Simulation summary

When SmMn2Sn2 (I4/mmm) (on the lattice of SmMn2Ge2) is calculated with DFT (r2SCAN), the magnetic moment is 2.61 μ_B/atom.
When Pt2Co (I4/mmm, #139) is calculated with DFT (r2SCAN), the magnetic moment is 0.91 μ_B/atom.
When Co4MnTe6 (R-3, #148) ((0001) plane strained biaxially by -2%) is calculated with DFT (r2SCAN) (remark: not the ground state), the magnetic moment is 0.66 μ_B/atom.
When NiPdMn2Sb2 (R3m, #160) ((0001) plane strained biaxially by +2%) is calculated with WC, the magnetic moment is 1.34 μ_B/atom.
When CrWSi4C6 (P3m1, #156) is calculated with r2SCAN+SOC, the magnetic moment is 0.17 μ_B/atom.
We ran DFT (r2SCAN) on CoAg2AuIn2 (P3m1) (on the lattice of CoAg2CuIn2) and found that its magnetic moment is 0.30 μ_B/atom.
We ran DFT-PBEsol on GaPtIrFe (F-43m, #216) and found that its magnetic moment is 0.87 μ_B/atom.
We ran DFT-PBEsol on L10 NiFe (P4/mmm) (+3% uniaxial strain along [100]) (remark: not the ground state) and found that its magnetic moment is 0.00 μ_B/atom. As measured, unstrained Fe0.5Ni0.5 (alloy, Fm-3m) has a saturation moment per atom of 1.65 μB (magnetisation).
When VNbSe4 (Pm, #6) (using the NbMoSe4 cell parameters) is calculated with DFT (r2SCAN), the magnetic moment is 0.33 μ_B/atom.
When MnMgF6 (P312, #149) is calculated with hybrid DFT (HSE06), the magnetic moment is 0.38 μ_B/atom.
When NiPtBa2O6 (R-3, #148) (using the Sr2PtNiO6 cell parameters) is calculated with DFT-PBEsol, the magnetic moment is 0.18 μ_B/atom.
When CdMnS2 (P-4m2, #115) is calculated with DFT (LDA) (remark: not the ground state), the magnetic moment is 1.25 μ_B/atom.
When MnCrB8 (P2/m) is calculated with HSEsol, the magnetic moment is 0.08 μ_B/atom.
When karelianite (vanadium sesquioxide) is calculated with DFT-PBEsol, the magnetic moment is 0.43 μ_B/atom.
We ran DFT (LDA) on GaCo2Ge (Fm-3m, #225) and found that its magnetic moment is 0.27 μ_B/atom.
When a sheet of VOCl (+2.4% biaxial strain in its plane) is calculated with DFT (LDA), the magnetic moment is 0.66 μ_B/atom.
When ordered MnAl1.5Ga1.5 (C222, #21) (+2.4% (001) biaxial strain, out-of-plane dimension fixed) is calculated with DFT (r2SCAN), the magnetic moment is 0.65 μ_B/atom.
When LaTi2BiO6 (I4mm) is calculated with WC, the magnetic moment is 0.07 μ_B/atom.
When Mn6S3SeTe2 (Cm, #8) is calculated with DFT (LDA), the magnetic moment is 2.38 μ_B/atom.
When Li14Mn2O9 (P-3) (+2% biaxial strain in the (0001) plane) is calculated with DFT-PBEsol, the magnetic moment is 0.40 μ_B/atom.
We ran SCAN on rutile vanadium dioxide (P4_2/mnm, #136) and found that its magnetic moment is 0.33 μ_B/atom.
We ran DFT (r2SCAN) on manganese(II) nitride (Mn3N2) (I4/mmm, #139) ([001] axis strained uniaxially by +3%) (remark: not the ground state) and found that its magnetic moment is 1.83 μ_B/atom.
When CrCo2Ge (P4/mmm) is calculated with WC (remark: doubtful: the smearing may have much effect on the result), the magnetic moment is 0.99 μ_B/atom.
When copper(II) metaarsenite (CuAs2O4) (P4_2/mbc, #135) (+1.5% (110) biaxial strain, out-of-plane dimension fixed) is calculated with rev-vdW-DF2, the magnetic moment is 0.14 μ_B/atom. In the lab, unstrained CuAs2O4 (tetragonal trippkeite (schafarzikite type), P42/mbc) shows a saturation moment per atom of 0.15 μB (1.85 K, SQUID magnetization).